First-principles data

With an optimally tuned hybrid (PBE-based), we obtain for Al2SiCN2 in R3m a calculated excess of the least direct gap over the band gap, by the optimally tuned hybrid of 1.41 eV, a tuned share of exact exchange at short range of 25.3 % and a spread of the Wannier function that it's tuned on of 1.89 Å².
With r²SCAN, we obtain for monoclinic KFe(SO4)2 in C2/m, #12 a volume of 14 Å³ per atom. Measurements on KFe(SO4)2 (C2/m) find a volume of 13.74 Å³/atom (diffraction).
With GGA-PBE, we obtain for cubic PbI2 in Fm-3m, #225 a calculated least direct gap of 1.92 eV. Measurements on PbI2 (P-3m1) find a band gap of 2.32 eV (298 K, direct).
With GGA-PBE, we obtain for hexagonal Mg2PtSi in P63/mmc, #194 a density of 6.55 g/cm³, an energy above competing phases of -71 meV/atom, a cohesive energy of 3.88 eV/atom and a states at Fermi level of 0.24 per eV per atom.
With GGA-PBE, we obtain for orthorhombic Lu2TeO6 in P21212, #18 a calculated band gap of 2.8 eV.
Calculations on rhombohedral Li2BeF4 in R-3, #148 with r²SCAN0 yield a calculated band gap of 11.3 eV.
With DFT-LDA, we obtain for orthorhombic UNiSi in Pnma, #62 (compare: mixture) a volume in LDA of 14.80 Å³ per atom, a formation energy in LDA of -0.511 eV per atom and a largest moment on an atom in LDA of 0.00 μB.
Calculations on K2CrS2 in Cmc21 with GGA-PBE yield a calculated least direct gap of 1.02 eV.